We ran DFT (r2SCAN) on CeGeO4 (I41/amd) and found that its V/N is 14 Å3/atom.
When PtThGe (P63mc) is calculated with DFT (r2SCAN), the V/N is 22 Å3/atom.
When LiNaTe (Pnma) is calculated with r²SCAN+rVV10, the V/N is 24 Å3/atom. Experimentally, LiNaTe (Pnma) has a volume of 25.07 Å³/atom (diffraction).
We ran hybrid DFT (HSE06) on Cd3LaN3 (P63/m) and found that its V/N is 18 Å3/atom.